First-principles data

With r2SCAN+rVV10, we obtain for the (110) cubic RuTeSe surface (P2_13) a specific surface energy of 1.46 J/m^2. With r2SCAN+rVV10, we obtain for tetragonal MnGeAs2 (I-42d) a maximum local magnetic moment of 4.06 μB, a net magnetization of 0.00 T and a magnetic energy difference ΔE = E_other − EFM (lowest-energy other order) of -137 meV per magnetic atom. Calculations on monoclinic K3Ni2SbO6 (C2/m) with r2SCAN+U yield an E_form of -1.61 eV atom⁻¹. Calculations on tetragonal ThAgPO (P4/nmm) with TASK yield a calculated electronic band gap of 0.51 eV. With HSE, we obtain for orthorhombic Li2Zn3Ge3O4N4 (P222_1) a calculated electronic band gap of 3.56 eV. Calculations on hexagonal Pt2Ag2Be (P6_3/mmc) with r²SCAN yield a calculated electronic band gap of 0.00 eV. Calculations on normal spinel MgAl2O4 (temperature: 300) with Boltzmann equation in r2SCAN yield a BTE-calculated mean phonon thermal conductivity κph at 300 K using the r²SCAN functional of 35.79 W/(m K), a lowest directional κL at 300 K (r2SCAN, phonon BTE) of 35.79 W/(m K), a ratio of κL in the most conductive direction to that in the least conductive at 300 K (Boltzmann transport, r²SCAN) of 1.00, an average relative linewidth ⟨Γ/ω⟩ at 300 K from the r2SCAN phonon Boltzmann equation of 0.77 % and a Wigner coherence term as a fraction of the total lattice thermal conductivity at 300 K (r2SCAN, Boltzmann transport) of 3.38 %. In the lab, MgAl2O4 (Fd-3m) shows a thermal conductivity of 15.1 W/(m K) (spinel, ceramic). With r2SCAN+rVV10, we obtain for monoclinic Ir3Ge2Te (P2_1/c) (NM calculation) an E_form of -0.24 eV atom⁻¹. With GGA-PBEsol, we obtain for hexagonal CrTaN2 (P6_3/mmc) a magnetic moment per atom of 0.00 Bohr magnetons per atom. Calculations on orthorhombic BaZn2As2 (Pnma) (wavelength: 940, thickness: 600, diameter: 5, bias: 1.2, gap: HSE06, bands: hse06) with HSE06, with r2SCAN's spin-orbit correction yield a calculated photodiode Eg of 0.63 eV. Calculations on Na3P (P213) (no spin) with r²SCAN yield a mean atomic volume of 21.0 A^3/atom. When Na3P (P63/mmc) is measured, the volume is 23.32 Å³/atom (165 K, diffraction). With HSE, we obtain for Li3Be3As2P (Cmcm) a calculated electronic band gap of 2.03 eV.